When Si3N4 (Fd-3m) is measured, the shear modulus is 148 GPa (γ, spinel, nanoindentation) and the Young's modulus is 583.8 GPa (cubic spinel (gamma), ceramic, Brillouin scattering). γ-Si3N4 (space group Fd-3m, No. 227) was studied in r2SCAN+rVV10, where its shear modulus equals 275 GPa and its Young's modulus equals 643 GPa.
Within r2SCAN+rVV10, SrCaTeSe (space group Pnma, No. 62) is found to have a net magnetic moment of 0.00 μB per atom.
Within r2SCAN, Cs4Na2Gd2H3F9 (110) (space group Pm-3m, No. 221) is found to have a surface energy of 0.35 J/m².
Within HSE06, MgGa2GeO6 (space group R3, No. 146) is found to have a calculated band gap of 4.82 eV.
RbLi2Bi2SbTe3Se3 (space group C2/m) (gap: HSE06, wavelength: 500, thickness: 500) was studied in r2SCAN with spin-orbit coupling, by independent particles and with the shift to HSE06's gap, where absorption reaches 1 per μm (remark: by direct transitions alone, 0.27 eV above the indirect gap), where its photon energy at which absorption reaches 1 per μm with spin-orbit coupling equals 1.23 eV.
TaMo7Ge4Si12 (110) (space group P4/mmm, No. 123) was studied in r2SCAN, where its surface energy equals 2.11 J/m².
intermetallic Zr5Pt2In4 (301) (space group Pnma, No. 62) was studied in r2SCAN, where its work function equals 4.01 eV.
Within r2SCAN+rVV10, MoSi2N4 (11-20) (space group R3m, No. 160) is found to have a surface energy of 3.57 J/m².
A (111)-oriented surface of cobalt nickel silicide (Co2NiSi) (space group F-43m, No. 216) was studied in r2SCAN, where its surface energy equals 2.20 J/m².
chromium platinum nitride (Cr3Pt2N2) (space group P-3m1, No. 164) was studied in PBEsol, where its density equals 13.11 g/cm³, its energy above competing phases equals 7 meV/atom and its states at Fermi level equals 0.88 per eV per atom.
Within r2SCAN, titanium aluminum boride (Ti2AlB6) (space group C2/m, No. 12) is found to have a formation energy of -0.74 eV per atom.
Within r2SCAN, intermetallic MgNi3Cu2 (space group R3m, No. 160) is found to have a density of 7.42 g/cm³, an energy above competing phases of 106 meV/atom, a cohesive energy of 3.89 eV/atom and a states at Fermi level of 0.73 per eV per atom.
Within r2SCAN, a (103)-oriented surface of yttrium iron silicide (YFe2Si2) (space group I4/mmm, No. 139) is found to have a work function of 3.90 eV.
Ti7Si16TeO48 (space group P2, No. 3) was studied in r2SCANh, where its calculated band gap with spin-orbit coupling equals 3.30 eV, its density equals 3.30 g/cm³ and its energy above competing phases equals 46 meV/atom.
Within r2SCAN, intermetallic W2CoGa (space group P4/nmm, No. 129) is found to have a density of 14.24 g/cm³, an energy above competing phases of 152 meV/atom, a cohesive energy of 5.82 eV/atom and a states at Fermi level of 0.38 per eV per atom.
Ni4Ge3P9 (space group R-3, No. 148) was studied in r2SCAN, where its density equals 4.93 g/cm³, its energy above competing phases equals 38 meV/atom, its cohesive energy equals 4.09 eV/atom and its states at Fermi level equals 0.34 per eV per atom.